Computed values

MACE-MPA-0 (machine-learned potential) gives Pb2Bi2O5 (P21/c) a G_VRH of 10.44 GPa and a Hill-averaged Young's modulus of 27.25 GPa. SevenNet-l3i5 (machine-learned potential) predicts that rhombohedral AgLiTa2O6 (silver lithium tantalum oxide) (R3) has an elastic stiffness c44 of 47.73 GPa, an isotropic Poisson ratio (VRH) of 0.278, a polycrystalline longitudinal sound velocity of 4.735 km s⁻¹, an aggregate shear-wave velocity VS of 2.627 km s⁻¹ and an elastic-constant Debye temperature TD of 381.7 K. Experimentally, Zr0.5Ti0.5O2 (alloy, Pbcn) has a band gap of 3.65 eV (diffuse reflectance at room temperature). DFT-PBEsol gives monoclinic ordered Zr0.5Ti0.5O2 (C2) a calculated minimum direct energy gap of 3.535 eV. CHGNet 0.3.0 (machine-learned potential) predicts that tetragonal PdMnO2 (palladium manganese oxide) (P4/mmm) has an atomic volume of 11.3 Å3/atom. SCAN gives cubic double perovskite Ba2CaMoO6 (+3% biaxial (001) strain at constant perpendicular cell length) a total energy per atom referenced to zero strain of 21.88 meV per atom and an average in-plane stress (tensile positive) of 7.830 GPa. DFT (LDA) gives rhombohedral Ru2CoNi2Si10 (ruthenium cobalt nickel silicide) (R3m) (remark: doubtful: it includes the strain energy of another functional's geometry) a formation energy of -0.45 eV/atom. GFN1-xTB (tight binding) gives monoclinic InGa4AlN6 (indium gallium aluminum nitride) (Cm) (biaxial ε∥ = -2%, (010) plane) an atomic volume of 13.2 Å3/atom. MACE-MPA-0 (machine-learned potential) predicts that cubic ordered Na0.5Li0.5Mn2S4 (F-43m) has a G_VRH of 14.69 GPa, a Hill-averaged Young's modulus of 40.51 GPa, an elastic stiffness c11 of 68.33 GPa, an elastic stiffness c12 of 49.31 GPa and an elastic stiffness c44 of 19.67 GPa. DFT (r2SCAN) gives rhombohedral Pb2Si3C3Sn2 (R3m) a formation energy of 0.65 eV/atom. HSE06@PBE predicts that orthorhombic GaAl2B3N6 (Amm2) has a calculated band gap Eg of 3.56 eV. DFT (LDA) gives rhombohedral PbTiS3 (lead titanium sulfide) (R3m) a formation energy of -1.02 eV/atom. B3LYP predicts that trigonal ordered CdS0.5Te0.5 (P3m1) (biaxial ε∥ = +1.5%, (0001) plane) has a calculated minimum direct energy gap of 1.314 eV. In experiments on Ge3N4 (γ, spinel, Fd-3m), the shear modulus is 141 GPa (nanoindentation). DFT-PBE gives cubic Ge3N4 (I-43d) a G_VRH of 100.2 GPa, a Hill-averaged Young's modulus of 253.4 GPa, an elastic stiffness c11 of 255.3 GPa, an elastic stiffness c12 of 140.7 GPa and an elastic stiffness c44 of 145.7 GPa. When CdCl2 (R-3m) is measured, the band gap is 6.4 eV (single crystal, near-normal-incidence reflectance). DFT (LDA) predicts that CdCl2 (P-4m2) has a calculated minimum direct energy gap of 2.600 eV. HSE06@PBE gives rhombohedral BaAl2SnO6 (barium aluminum tin oxide) (R32) a calculated minimum direct energy gap of 1.718 eV. In the lab, SiC (P63mc) shows a density of 3.2 g/cm³ (2H wurtzite, single crystal, X-ray density, X-ray diffraction) and a = 3.08 Å (2H, approximate value). DFT-PBEsol gives 2H-SiC (P63mc) a theoretical density of 3.220 g/cc, a mean nearest-neighbour (NN) spacing of 1.883 angstrom, an a-axis lattice constant of 3.076 angstrom, a c lattice constant of 5.048 angstrom and a shortest interatomic distance involving Si of 1.883 angstrom. DFT-PBE gives monoclinic TiSiO4 (P2) an atomic volume of 16.7 Å3/atom. MACE-MPA-0 (machine-learned potential) gives trigonal SnGe2 (tin germanide) (P3m1) an elastic stiffness c44 of 21.27 GPa. PET-OMat-S (machine-learned potential) gives tetragonal Fe-Co-Pd compound Fe2Co3Pd3 (P4mm) a frequency of the lowest Γ-point optical mode (negative values denote imaginary frequencies) of 110.8 cm^-1. CHGNet 0.3.0 (machine-learned potential) predicts that tetragonal Co-Ni-Al compound CoNi2Al3 (P4/mmm) (biaxial ε∥ = -1%, (001) plane) has a total energy per atom referenced to zero strain of 1.033 meV per atom and an average in-plane stress (tensile positive) of -1.275 GPa. DFT-PBE gives orthorhombic Er-Mn-Pb compound Er12Mn5Pb (Immm) (remark: 4f levels left out) a calculated band gap on the k-point mesh, which may exceed the true gap (0 if below 0.1 eV) of 0.00 eV. DFT-PBE gives trigonal TaVCrC (tantalum vanadium chromium carbide) (P-3m1) an atomic volume of 12.3 Å3/atom. PBE+U gives Sr2Ni3O5 (Immm) a maximum local spin moment of 1.740 μ_B. DFT-PBE gives Ga7N6As (R3m) a theoretical density of 5.844 g/cc, a mean nearest-neighbour (NN) spacing of 2.006 angstrom, an a-axis lattice constant of 3.285 angstrom, a c lattice constant of 59.03 angstrom and a ⟨d⟩ from the N site to its 4 NNs of 1.993 angstrom. DFT (r2SCAN) predicts that monoclinic NbPtS4 (niobium platinum sulfide) (C2/m) (remark: doubtful: it includes the strain energy of another functional's geometry) has a formation energy of -0.64 eV/atom. GFN1-xTB (tight binding) gives orthorhombic NbTi3O8 (niobium titanium oxide) (Immm) (-1.5% biaxial (001) strain at constant perpendicular cell length) a total energy per atom referenced to zero strain of 4.865 meV per atom and an average in-plane stress (tensile positive) of -6.002 GPa. In the lab, AlN (F-43m) shows a highest zone-centre phonon of 646 cm⁻¹ (film, infrared spectroscopic ellipsometry). DFT (LDA) predicts that zinc-blende AlN (remark: without LO-TO splitting) has a highest-frequency Γ mode without LO–TO splitting of 669 cm^-1. DFT-PBEsol predicts that rhombohedral SbFeO3 (R3c) (remark: not the ground state; doubtful) has a magnetization M of 0.96 μB/atom. DFT-PBEsol predicts that Heusler FeCo2Si (biaxial ε∥ = -0.5%, (001) plane) has an atomic volume of 10.8 Å3/atom. PBE+SOC gives PbGe2 (P3m1) (on the lattice of SnGe2) an electronic DOS in a window of about ±0.4 eV centered on the Fermi energy of 0.204 states/eV per atom. Measurements on MnCoP (Pnma) find a volume of 11.68 Å³/atom (diffraction). DFT-PBE predicts that orthorhombic MnCoP (manganese cobalt phosphide) (Pnma) has an atomic volume of 11.3 Å3/atom. revPBE predicts that SnGe (Imm2) (+2.4% uniaxial strain along [010]) has an atomic volume of 31.9 Å3/atom.